Within GFN1-xTB (tight binding), SnSi2 in I-4m2 (-1.5% biaxial strain in the (001) plane) is found to have an average volume per atom of 24.8 Å³ per atom.
Within PBEsol, CuAsC₂O₆ in R3̄, rhombohedral (remark: doubtful) is found to have a conduction-band effective mass of 1.85 m0.
Within PBE, NbP in I41md (at 6 GPa) is found to have an average volume per atom of 15.7 Å³ per atom.
rock-salt yttrium monoselenide in Fm3̄m, cubic was studied in PBEsol (remark: without LO-TO splitting), where its top zone-centre optical mode equals 214 1/cm.
Within r2SCAN, Zn₅S₃SeTe in Imm2, orthorhombic (-1.5% biaxial strain parallel to (001), zero out-of-plane strain) is found to have a strain energy of 5.151 meV per atom and an average in-plane stress (σ_xx + σ_yy)/2 (tensile > 0) of -2.400 GPa.
Within PBEsol, AgInAsCl in P3m1, trigonal (ε_biax = +1% in the (0001) plane) is found to have an average volume per atom of 27.6 Å³ per atom.
Ni₂CuSn in P3m1, trigonal (ε_biax = -3% in the (0001) plane) was studied in PBE, where its strain along the (0001) plane normal equals 2.607 %.
Within GFN1-xTB (tight binding), W4SSe7 in P3m1 is found to have an average volume per atom of 18.6 Å³ per atom.
CsRbSn2I6 in P4/mmm was studied in PET-OMat-S+D3(BJ) (machine-learned potential), where its formation energy per atom equals -1.19 eV/atom.
titanium aluminide (TiAl) in P4/nmm, tetragonal (-1.5% strain along the [100] axis, no transverse cell relaxation) was studied in MEAM (force field), where its strain energy equals 2.191 meV per atom and its uniaxial tensile stress (negative in compression) equals -2.844 GPa.
Within PBE+D2, hexagonal sodium antimonide in P6₃/mmc, hexagonal is found to have an average volume per atom of 27.2 Å³ per atom. In experiments on it, the volume is 29.48 Å³/atom (diffraction).
InGa₃Al₂N₆ in Cm, monoclinic (ε_biax = -1.5% in the (001) plane) was studied in PBE, where its conduction-band effective mass equals 0.19 m0.